## permingeatite (Cu3SbSe4)
HSE06+D3 results
volume: 21.8 Å³ per atom
experiment: volume 22.59 Å³/atom (diffraction)